Calculations on MgZnO2 (P-6m2) (8 GPa) with HSE06 hybrid DFT yield a calculated band gap of 2.97 eV. Measurements on MgZnO2 (alloy, P63mc) find a band gap of 4.5 eV (film). With HISS+SOC, we obtain for Pb3CdTe4 (Pmmm) (biaxially strained by -2% in the (001) plane) a calculated band gap of 0.00 eV. With HSE06 hybrid DFT, we obtain for Zn4Cu (I4/mmm) (in the Pt4Cu lattice) a calculated band gap of 0.00 eV. With GW (G₀W₀@r²SCAN), we obtain for Na2K2SSe (P4mm) a calculated band gap of 3.22 eV. Calculations on Cd2Sn2SSe3 (Pmm2) (in the Pb2Sn2SSe3 lattice) with DFT (PBEsol) yield a calculated band gap of 0.00 eV. With AM05, we obtain for SrMgAg5 (I-4m2) (+1.5% axial strain in the [001] direction) a calculated band gap of 0.00 eV. Calculations on Pb2SSe (R-3m) with r²SCANh yield a calculated band gap of 1.03 eV. Experiment gives PbS0.5Se0.5 (alloy, Fm-3m) a band gap of 0.33 eV (300 K). Calculations on Sr3Bi2O4Te2 (R-3m) with rVV10 yield a calculated band gap of 0.74 eV. With HISS+SOC, we obtain for WH (P6_3/mmc) (biaxially strained by -3% in the (0001) plane) a calculated band gap of 0.00 eV. With HISS, we obtain for rock-salt GaN (Fm-3m) (+4.5% biaxial strain in the (110) plane) a calculated band gap of 1.74 eV. In the lab, unstrained GaN (2H, P63mc) shows a band gap of 3.4 eV. Calculations on Na3TaS4 (I-42m) with MS-PBEl yield a calculated band gap of 3.11 eV. Calculations on CaNb2O6 (C2/m) with rSCAN yield a calculated band gap of 4.09 eV. With DFT (PBEsol), we obtain for Sc5BN6 (P2/m) (remark: doubtful: the gap is so narrow that the bands may be crossed or inverted) a calculated band gap of 0.05 eV. With HISS+SOC, we obtain for Ba2HgO2Br2 (C2/m) a calculated band gap of 5.56 eV. Calculations on NaAuZn2Sn (I4mm) (in the SrAuZn2Sn lattice) with SG4 yield a calculated band gap of 0.00 eV. With r2SCAN meta-GGA, we obtain for Sc2Se2O6ClF (Pm) a calculated band gap of 4.51 eV.